DFT results

AsCu2NaSe4 (space group #121); r2SCAN+rVV10; Wulff-shape surface energy Σγ_hkl A_hkl/ΣA_hkl: 0.34 J/m2; flatness of the equilibrium crystal shape: 1; elongation of the Wulff polyhedron: 1.02; equilibrium crystal shape (ECS) sphericity Ψ: 0.88; energy of formation of a 5 nm nanocrystal: -0.296 eV/atom
Ir3RhSi2 (space group #115); r²SCAN; net magnetization: 0.00 μB per atom
BaLa2Te4 (space group #122); HSE; computed direct gap Eg^dir: 1.89 eV; computed band gap with SOC: 1.60 eV
O2Rb2Zn (space group #72); r²SCAN; net magnetization: 0.00 μB per atom
BaCoO2 (space group #65); r2SCAN+U; net magnetization: 0.00 μB per atom
OsP4Si2 (010) (space group #8); r²SCAN; surface energy γ: 1.82 J/m2
Ge3O12Te2 (01-15) (space group #148); r²SCAN; surface energy γ: 0.77 J/m2
Zn2O(SeO3) (space group P213); r²SCAN; net magnetization: 0.00 μB per atom
hexagonal NbSi2; r²SCAN; bulk elastic modulus: 184 GPa; vs experimental value: bulk modulus 191.5 GPa (single crystal, resonant ultrasound spectroscopy)
CuPd3 (0001) (space group #164); r²SCAN; E_vac − EF: 5.18 eV
Cs2PdSb2 (space group #63); r2SCAN+rVV10; volume per atom: 37.0 Å³/atom
AlBe2CuMgO5 (11-20) (space group #160); r²SCAN; ionisation energy: 3.76 eV
Zn3BeTe4 (space group P-43m), (210) surface; r2SCAN+rVV10; surface energy γ: 0.58 J/m2
Al3As2KS2 (space group #119); r2SCAN+rVV10; bulk elastic modulus: 53 GPa
CuLiSe4Y2 (space group #10); r²SCAN; hydrogenic donor binding energy: 27.2 meV; effective Bohr radius of a hydrogenic donor: 16.0 Å; ε_static (point-charge screening): 16.4
AgO12Th2V3 (space group #141); r²SCAN; formation energy: -2.93 eV/atom
CoIrSi2 (space group #11); r²SCAN; formation energy: -0.56 eV/atom
GaPt2 (space group #62); r²SCAN; volume per atom: 14.9 Å³/atom; vs experimental value: GaPt2 (Pmma): volume 14.67 Å³/atom (diffraction)
CaLu4NaO8Tl (space group #13); r²SCAN; formation energy: -3.16 eV/atom
N4WZn3 (010) (space group #31); r²SCAN (remark: on (010), next to N and Zn); E_ads(dissociated H2, adjacent fragments, r2SCAN): -0.56 eV
Ni5Pt4 (space group I4/mmm), (211) surface; r²SCAN; E_vac − EF: 4.77 eV
Mg2Ga4O2S5Cl2 (space group P3m1); r2SCAN+rVV10; calculated density: 3.36 g cm⁻³; E_hull (compound itself excluded from the hull): 89 meV/atom; cohesive energy per atom: 4.07 eV/atom
Ni2Ga3Sb (space group R3m); r²SCAN; net magnetization: 0.00 μB per atom
ClIn (112) (space group #63); r2SCAN+rVV10; surface energy γ: 0.23 J/m2
CuMg31O72V15W (space group #143); HSE; computed band gap with SOC: 2.03 eV
La6O13Zn4 (space group #1); r2SCAN+U; formation energy: -2.94 eV/atom
Ti14Sn4TaMoO40 (space group P-1); r²SCAN; formation energy: -2.93 eV/atom
CoAl3O6 (space group Pc); r²SCAN; net magnetization: 0.00 μB per atom
Pt2SnY (10-12) (space group #194); r²SCAN; surface energy γ: 1.29 J/m2
Al2SeTe2 (space group #9), substitutional Mg on the Al site; the study of a defect (r2SCAN+rVV10, against HSE06's band edges, with one trapped carrier's self-interaction removed); mid-gap defect formation energy in the most favourable chemical-potential limit: 0.31 eV
Ti2Si (space group Immm), (130) surface; r²SCAN; surface energy γ: 1.91 J/m2
L12 Al3Y; r²SCAN; calculated density: 3.69 g cm⁻³; E_hull (compound itself excluded from the hull): 29 meV/atom; cohesive energy per atom: 4.16 eV/atom; DOS at the Fermi level: 0.27 per eV per atom; vs experimental value: Al3Y (hexagonal, high-temperature): density 3.6 g/cm³